Formula	Space group	Theory	Remark	Result	lab value
Ba2GaTaO6	Fm-3m, cubic	hybrid DFT (HSE06)	-	theoretical minimum vertical gap between the valence and conduction bands 5.52 eV; bandgap calculated with spin–orbit coupling (SOC) 5.43 eV	-
AgInSiS4	I-4, tetragonal	hybrid DFT (HSE06)	-	theoretical minimum vertical gap between the valence and conduction bands 3.25 eV	-
Gd2CrMo2O12	Pba2, orthorhombic	hybrid DFT (HSE06)	-	theoretical minimum vertical gap between the valence and conduction bands 4.06 eV	-
CuGe12Si16P3	P1, triclinic	hybrid DFT (HSE06)	-	theoretical minimum vertical gap between the valence and conduction bands 0.80 eV; bandgap calculated with spin–orbit coupling (SOC) 0.57 eV	-
ordered Ga0.5Al1.5O3	Cm, monoclinic	hybrid DFT (HSE06)	-	theoretical minimum vertical gap between the valence and conduction bands 4.76 eV; theoretical density 4.27 g/cm3; energy relative to competing phases 38 meV atom⁻¹	Ga0.5Al1.5O3 (alloy, R-3c): band gap 7.88 eV (film, XPS energy-loss onset)
MgZrO3	R-3, rhombohedral	hybrid DFT (HSE06)	-	theoretical minimum vertical gap between the valence and conduction bands 6.25 eV	-
Ba3ZnO4	Pmc21	hybrid DFT (HSE06)	-	theoretical minimum vertical gap between the valence and conduction bands 3.25 eV	-
Li15MnPO7	P1, triclinic	hybrid DFT (HSE06)	-	theoretical minimum vertical gap between the valence and conduction bands 2.96 eV	-
CaTa2O6	Pbcn, orthorhombic	hybrid DFT (HSE06)	-	theoretical minimum vertical gap between the valence and conduction bands 6.05 eV; bandgap calculated with spin–orbit coupling (SOC) 5.95 eV	CaTa2O6 (phase not stated): band gap 4.0 eV
CuBe3AlO5	P63mc	r2SCAN+U	-	theoretical minimum vertical gap between the valence and conduction bands 3.49 eV	-
Mg3CdSe4	P-43m	r2SCAN+rVV10	-	theoretical minimum vertical gap between the valence and conduction bands 2.60 eV	-
Ga2SbSe2	R-3m, rhombohedral	hybrid DFT (HSE06)	-	theoretical minimum vertical gap between the valence and conduction bands 0.29 eV; bandgap calculated with spin–orbit coupling (SOC) 0.00 eV	-
BeGeN2	Pmc2_1, orthorhombic	DFT (r2SCAN)	-	theoretical minimum vertical gap between the valence and conduction bands 3.91 eV	band gap 4.9 eV (powder, diffuse reflectance)
Mg2GaSbN4	Pc, monoclinic	hybrid DFT (HSE06)	-	theoretical minimum vertical gap between the valence and conduction bands 2.92 eV; bandgap calculated with spin–orbit coupling (SOC) 2.93 eV	-
ordered Sn0.75Ge0.25O2	P2, monoclinic	hybrid DFT (HSE06)	-	theoretical minimum vertical gap between the valence and conduction bands 3.17 eV; bandgap calculated with spin–orbit coupling (SOC) 3.15 eV	-
LiSi6N4	Cc, monoclinic	r2SCANh	-	theoretical minimum vertical gap between the valence and conduction bands 2.43 eV; theoretical density 2.69 g/cm3; energy relative to competing phases 63 meV atom⁻¹	-
CuC12As4N12F31	P1, triclinic	HSE06+D3	-	theoretical minimum vertical gap between the valence and conduction bands 3.41 eV; bandgap calculated with spin–orbit coupling (SOC) 3.40 eV; theoretical density 2.44 g/cm3; energy relative to competing phases 153 meV atom⁻¹	-
MgF2	Pnma, orthorhombic	hybrid DFT (HSE06)	-	theoretical minimum vertical gap between the valence and conduction bands 9.27 eV	MgF2 (P42/mnm): optical gap 11.8 eV (single crystal, approximate one-photon absorption edge)
Te2O5	P2_1, monoclinic	r2SCANh	-	theoretical minimum vertical gap between the valence and conduction bands 3.40 eV; bandgap calculated with spin–orbit coupling (SOC) 3.22 eV; theoretical density 5.63 g/cm3; energy relative to competing phases -7 meV atom⁻¹	density 5.69 g/cm³
LiSrMgGaSe4	I-4	hybrid DFT (HSE06)	-	theoretical minimum vertical gap between the valence and conduction bands 3.41 eV	-
DyMoO4Br	P-1, triclinic	hybrid DFT (HSE06)	4f levels left out	theoretical minimum vertical gap between the valence and conduction bands 3.07 eV; bandgap calculated with spin–orbit coupling (SOC) 2.74 eV	-
Ag8V7MoF48	C2/m	hybrid DFT (HSE06)	-	theoretical minimum vertical gap between the valence and conduction bands 0.16 eV	-
Ni3TeO6	R3, rhombohedral	hybrid DFT (HSE06)	-	theoretical minimum vertical gap between the valence and conduction bands 3.61 eV; theoretical density 6.40 g/cm3; energy relative to competing phases -44 meV atom⁻¹	optical gap 2.6 eV (roughly, the onset of strong interband transitions, at 4.2 and 300 K, from optical transmittance, on a single crystal)
ordered WTe0.5Se1.5	R3m, rhombohedral	hybrid DFT (HSE06)	-	theoretical minimum vertical gap between the valence and conduction bands 1.75 eV; bandgap calculated with spin–orbit coupling (SOC) 1.34 eV	-
BaGe4O9	Pca2_1, orthorhombic	hybrid DFT (HSE06)	-	theoretical minimum vertical gap between the valence and conduction bands 5.17 eV; bandgap calculated with spin–orbit coupling (SOC) 5.17 eV	-
Na2HgTe	Fm-3m, cubic	hybrid DFT (HSE06)	-	theoretical minimum vertical gap between the valence and conduction bands 1.11 eV	-
CrTiMoO8	P2_1/m, monoclinic	hybrid DFT (HSE06)	-	theoretical minimum vertical gap between the valence and conduction bands 3.10 eV; bandgap calculated with spin–orbit coupling (SOC) 3.09 eV	-
(NH4)2ThW6(S2)6S2Cl14	R-3	HSE06+D3	-	theoretical minimum vertical gap between the valence and conduction bands 3.28 eV; theoretical density 4.28 g/cm3	-
Mg3VS4	Cmmm, orthorhombic	hybrid DFT (HSE06)	-	theoretical minimum vertical gap between the valence and conduction bands 3.06 eV	-
ScIn2TaO6	P312, trigonal	hybrid DFT (HSE06)	-	theoretical minimum vertical gap between the valence and conduction bands 4.19 eV; bandgap calculated with spin–orbit coupling (SOC) 3.81 eV	-
Y6MoO12	R-3, rhombohedral	hybrid DFT (HSE06)	-	theoretical minimum vertical gap between the valence and conduction bands 3.91 eV; theoretical density 5.36 g/cm3; energy relative to competing phases 5 meV atom⁻¹	-
Ge3As2P	C2/m, monoclinic	hybrid DFT (HSE06)	-	theoretical minimum vertical gap between the valence and conduction bands 1.09 eV; bandgap calculated with spin–orbit coupling (SOC) 0.98 eV	-